First-principles data

vdW-DF3-opt2 run on CaB6 (calcium hexaboride) (space group #221) finished: bulk elastic modulus = 154 GPa [experiment: bulk modulus 170 GPa (powder, synchrotron XRD in a diamond anvil cell at room temperature)]